Simulation summary

compound & symmetry & system & functional & remark & ΔE$_f$ [eV/atom] & measured \\
\hline
fresnoite (Ba$_2$TiSi$_2$O$_8$) & - & - & GGA-PBE & - & -3.03 & - \\
CdMnTe2 & R3m & - & GGA-PBEsol & not the ground state & -0.07 & - \\
C14 ScFe$_2$ & P6$_3$/mmc & ferromagnetic & LDA & doubtful: it includes the strain energy of another functional's geometry & -0.33 & - \\
Al$_2$LuYO$_6$ & P-3m1, no. 164 & - & GGA-PBEsol & - & -3.41 & - \\
tetragonal AlAgTe$_2$ & P$\bar{4}$2$_1$m & - & r²SCAN & - & -0.22 & - \\
InGaO3 & R3 & - & GGA-PBEsol & - & -1.73 & - \\
tetragonal GeZr$_2$TiO$_8$ & I$\bar{4}$ & - & GGA-PBEsol & - & -3.03 & - \\
orthorhombic CrW$_2$CN$_2$ & Imm2 & - & MACE-MPA-0 (machine-learned potential) & not the ground state & -0.12 & - \\
trigonal ordered ScIn$_{0.5}$Ga$_{0.5}$O$_3$ & P$\bar{3}$m1 & - & MACE-MPA-0 (machine-learned potential) & - & -2.63 & - \\
WC-type VN & - & - & r²SCAN & doubtful: it includes the strain energy of another functional's geometry & -1.37 & VN (Fm-3m): formation enthalpy = -217.2 kJ/mol (298 K) \\
orthorhombic ZrSiO$_4$ & Pmc2$_1$ & - & GGA-PBE & - & -3.01 & ZrSiO4 (phase not stated): formation enthalpy = -2036 kJ/mol (298 K) \\
orthorhombic Bi$_2$TiScO$_6$ & Amm2 & - & GGA-PBEsol & - & -2.25 & - \\
In2S2Te & I41md & - & GGA-PBEsol & - & -0.46 & - \\
AuAlBr4 & R-3m & - & r²SCAN & doubtful: it includes the strain energy of another functional's geometry & -0.47 & - \\
Sr2PbTiO6 & I4/m & - & LDA & doubtful: it includes the strain energy of another functional's geometry & -2.76 & - \\
InAlN2 & P3m1 & - & LDA & doubtful: it includes the strain energy of another functional's geometry & -0.86 & - \\
rhombohedral BiAlO$_3$ & R32 & - & optB86b-vdW & doubtful: it includes the strain energy of another functional's geometry & -2.11 & - \\
39R-SiC & - & - & PET-MAD-S 1.6 (machine-learned potential) & - & -0.34 & SiC (phase not stated): formation enthalpy = -65.3 kJ/mol (298 K, marked uncertain) \\
B1 HfN & - & - & LDA & - & -2.21 & formation enthalpy = -373.6 kJ/mol (298.15 K) \\
LiHF2 & R-3m & - & GGA-PBEsol & - & -2.38 & formation enthalpy = -942.5 kJ/mol (298.15 K, National Bureau of Standards evaluation of thermochemical data) \\
trigonal ordered Ta$_{0.5}$Nb$_{0.5}$P & P3m1 & - & WC & doubtful: it includes the strain energy of another functional's geometry & -0.15 & - \\
hexagonal ordered W$_{0.5}$Mo$_{0.5}$Se$_2$ & P$\bar{6}$m2 & - & rev-vdW-DF2 & - & -0.62 & - \\
cubic LaCaAlTiO$_6$ & F$\bar{4}$3m & - & GGA-PBE & - & -3.16 & - \\
tetragonal ordered Hf$_{0.5}$Zr$_{0.5}$N & P4mm & - & GGA-PBE & doubtful: it includes the strain energy of another functional's geometry & -1.95 & - \\
hexagonal La$_2$In & P6$_3$/mmc & - & MACE-MPA-0 (machine-learned potential) & - & -0.38 & - \\
rhombohedral PbZnTe$_2$ & R$\bar{3}$m & - & r²SCAN+rVV10 & doubtful: it includes the strain energy of another functional's geometry & -0.33 & - \\
rhombohedral ordered MgPbAs$_{1.5}$P$_{0.5}$ & R3m & - & PW91 & doubtful: it includes the strain energy of another functional's geometry & -0.12 & - \\
tetragonal TlGaAs$_2$ & P4/mmm & - & SCAN & doubtful: it relaxed to a cell whose proportions differ from the given one's by over 8% & 0.33 & - \\
ZrSi2O6 & C222 & - & PW91 & doubtful: it includes the strain energy of another functional's geometry & -3.02 & - \\
trigonal Y$_3$AlN$_4$ & P3m1 & - & LDA & doubtful: it includes the strain energy of another functional's geometry & -1.65 & - \\
HfTi2IrSi4 & Pm & - & r²SCAN & - & -0.65 & - \\
rhombohedral AlGaSe$_3$ & R32 & - & MACE-MPA-0 (machine-learned potential) & - & -0.57 & - \\